Simulation summary

Na₂PtO₃ (Fddd, #70) by the RPA on the volume (on PBEsol's orbitals) => volume by the RPA 11.20 Å³ per atom; vs lab value: volume 11.17 Å³/atom (diffraction)